When monoclinic ScCu2InO4 (C2/m, #12) (-2.25% biaxial strain in the (001) plane) is calculated with B3LYP+D3(BJ)-ATM, the calculated smallest direct gap is 3.309 eV.

We ran PBE on orthorhombic Mg2Fe2SnSb (Pnma, #62) and found that its calculated gap between filled and empty bands at the mesh's k-points, which can be wider than the band gap (0 if under 0.1 eV) is 0.00 eV.

We ran PBE+D3(BJ) on rock-salt LiBr (Fm-3m) and found that its bulk modulus is 32 GPa. Experimentally, it has a bulk modulus of 23.8 GPa (rocksalt, 293 K).

When monoclinic BaSrPd4Sb4 (C2/m, #12) (on the lattice of BaSrPd4As4) is calculated with PBE, the density of states within about 0.2 eV of the Fermi level is 0.384 states/eV per atom.

When rhombohedral strontium zirconium trioxide (SrZrO3) (R3m, #160) is calculated with PBE (remark: doubtful), the lowest optical phonon at the zone centre (negative if imaginary) is 11.11 cm⁻¹.

We ran RPBE+D3 on KNaH2 (P4/mmm) (+3% shear strain between [110] and [001]) and found that its lowest optical phonon at the zone centre (negative if imaginary) is -141.7 cm⁻¹.

We ran SevenNet-l3i5 (machine-learned potential) on tetragonal KLiTe (P4/nmm, #129) (+1% biaxial strain in the (001) plane) and found that its volume is 30.7 Å³ per atom. When unstrained KLiTe (P4/nmm) is measured, the volume is 30.12 Å³/atom (diffraction).

When rhombohedral Sn2Si3C2Ge3 (R3m, #160) (+2.4% biaxial strain in the (0001) plane) is calculated with PBE, the density of states within about 0.2 eV of the Fermi level is 0.058 states/eV per atom, the energy relative to the unstrained cell is 11.09 meV/atom and the mean in-plane stress, positive in tension is 3.697 GPa.

We ran PBE+D3(BJ) on monoclinic MoWS4 (C2/m, #12) (+1% biaxial strain in the (100) plane) and found that its hole mass (harmonic mean over directions) is 0.643 m_e, its energy relative to the unstrained cell is 2.905 meV/atom and its mean in-plane stress, positive in tension is 2.816 GPa.

When Ga2AlP3 (Imm2) (+2.25% shear strain between [001] and [100]) is calculated with LDA, the energy relative to the unstrained cell is 2.095 meV/atom and the shear stress is 1.490 GPa.

We ran PET-OMat-S (machine-learned potential) on monoclinic PbHf2SiO8 (Pm, #6) (remark: without LO-TO splitting) and found that its top optical phonon is 831 cm⁻¹.

When orthorhombic Ir2NiCuAl4 (Cmmm, #65) (+1.2% uniaxial strain along [010]) is calculated with PBEsol, the lattice constant a is 5.888 Å, the lattice constant b is 11.94 Å, the lattice constant c is 2.944 Å, the density is 9.858 g/cm³, the mean distance to the nearest neighbour is 2.535 Å and the shortest distance from Al to its first shell of neighbours is 2.509 Å.